Computed values

| formula | space group | system | method | volume [Å³ per atom] | experiment |
|---|---|---|---|---|---|
| rock-salt ZnTe | - | - | SCAN | 22.9 | ZnTe (F-43m): volume 28.22 Å³/atom (diffraction) |
| rhombohedral O2 Pb1 Sn1 | R3m, rhombohedral | +3% biaxial strain in the (0001) plane | DFT-r2SCAN | 18.7 | - |
| HfSiC2 | P63mc | +0.8% biaxial strain in the (0001) plane | DFT-PBE | 13.5 | - |
| gamma-CuI | - | +2% biaxial strain in the (111) plane | GFN1-xTB (tight binding) | 30.4 | unstrained CuI (F-43m): volume 29.08 Å³/atom (diffraction) |
| orthorhombic ordered In0.25Ga0.75P0.5As0.5 | Pmm2, orthorhombic | -0.5% biaxial strain in the (001) plane | MACE-MPA-0 (machine-learned potential) | 23.5 | - |
| ZrSn4S8Se2 | P3m1 | +1% biaxial strain in the (0001) plane | PBE+D3(BJ) | 23.3 | - |
| orthorhombic ordered CuCl0.5Br0.5 | Amm2, orthorhombic | - | PET-OMat-S (machine-learned potential) | 18.3 | - |
| orthorhombic Al1 Cu3 | Pmmn, orthorhombic | - | PET-OMat-S (machine-learned potential) | 12.4 | - |
| 2H-SnS2 | - | +0.8% biaxial strain in the (0001) plane | PBE+D3(BJ) | 22.7 | - |
| cubic Ge1 Ni1 | F-43m, cubic | - | SevenNet-l3i5 (machine-learned potential) | 18.4 | Ge1 Ni1 (Pnma): volume 13.40 Å³/atom (diffraction) |
| PbSnAs2 | R3m | - | PBE+D3(BJ) | 33.6 | - |
| zinc-blende GaP | - | - | DFT-PBE | 20.9 | volume 20.24 Å³/atom (diffraction) |